First-principles data

MoCrO₆ (Amm2) / r²SCAN / maximum distance from Cr to its first-shell neighbors: 1.772 angstrom
ordered Ge₀.₅Si₀.₅O₂ (C2) / GGA-PBEsol / lattice parameter along the a axis: 4.981 angstrom / lattice constant b: 8.892 angstrom / cell length c: 8.459 angstrom / density ρ: 2.921 g/cm³ / mean nearest-neighbor separation: 1.649 angstrom / conventional unit-cell parameter β: 91.42 °
RuNiSi₄ (R3̄m) / LDA (remark: doubtful: it includes the strain energy of another functional's geometry) / ΔEf: -0.41 eV/atom
cubic double perovskite BYNO, +1% (111) biaxial strain / RPBE / mean atomic volume: 16.1 Å^3/atom; vs lab value: unstrained Ba2YNbO6 (Fm-3m): volume = 14.99 Å³/atom (diffraction)
MgAl₂HfO₆ (P4/mmm) / LDA / calculated smallest valence-to-conduction band gap at the same k-point: 2.915 eV
HfTiN (Cmmm) / PET-OMAD-S (machine-learned potential) / mean atomic volume: 13.5 Å^3/atom
TaSbO₅ (I4mm), P = 10 GPa / LAK / electron effective mass m*: 0.90 mₑ
SrPbTi₂O₆ (P4/mmm), -1% (001) biaxial strain / r²SCAN / strain-induced change in total energy: 3.045 meV atom⁻¹ / average of the two in-plane principal stresses (tension taken as positive): -3.885 GPa
Zr₈O₁₃ (R3̄) / MACE-MPA-0 (machine-learned potential) / ΔEf: -3.13 eV/atom
HfSnS₄ (R3̄m) / GGA-PBEsol / mean atomic volume: 21.4 Å^3/atom
ordered TiS₁.₅Se₀.₅, two-dimensional (2D) nanosheet / WC / calculated electronic band gap: 0.33 eV
Hf₃VS₈ (P3̄m1), -1% (0001) biaxial strain / rVV10 / strain perpendicular to the (0001) plane: 0.677 %
zincblende tantalum nitride / GGA-PBEsol / density ρ: 12.33 g/cm³ / mean nearest-neighbor separation: 2.043 angstrom / lattice parameter along the a axis: 4.718 angstrom / minimum distance from Ta to any other atom: 2.043 angstrom; vs lab value: TaN (hexagonal): density = 14.36 g/cm³ (X-ray density)
TiAg (P4/nmm) / LDA / mean atomic volume: 16.0 Å^3/atom; vs lab value: TiAg (P4/mmm): volume = 17.17 Å³/atom (diffraction)
AgGaAl (R-3m) / PET-OMat-S (machine-learned potential) / ΔEf: 0.01 eV/atom
HoMo₂Ni₁₀ (Immm) / GGA-PBE / ΔEf: -0.15 eV/atom
ordered Hf₀.₂₅Zr₀.₂₅Ti₀.₅O₂ (Pm) / MACE-MPA-0+D3(BJ) (machine-learned potential) / mean atomic volume: 10.9 Å^3/atom
ordered Si₀.₁₂₅Ge₀.₈₇₅ (P4̄3m), -0.8% (111) biaxial strain / LDA / mean atomic volume: 21.2 Å^3/atom
ordered InGa₀.₅Al₀.₅Se₃ (P6̄m2) / SCAN (remark: doubtful: it includes the strain energy of another functional's geometry) / ΔEf: -0.55 eV/atom
CuBiSbCl (R3m), P = 1 GPa / SCAN / calculated smallest valence-to-conduction band gap at the same k-point: 0.589 eV
NaPdSi₂ (Cmcm) / GGA-PBE / DOS near EF (about ±0.2 eV): 0.461 states/eV per atom
HfSi₂O₆ (C2) / GGA-PBE (remark: doubtful: it includes the strain energy of another functional's geometry) / ΔEf: -2.86 eV/atom
YAlO₃ (yttrium orthoaluminate) (R3̄c), +1.12% [0001]/[11̄00] shear strain / GGA-PBE / strain-induced change in total energy: 0.450 meV atom⁻¹ / τ_shear: 1.222 GPa
RuCo (R3̄m) / RPBE (remark: not the ground state) / DOS near EF (about ±0.2 eV): 1.498 states/eV per atom / mean Fermi speed: 3.758 10⁵ m/s / spin polarization around the Fermi energy: -19.52 % / largest atomic spin magnetic moment: 1.389 Bohr magnetons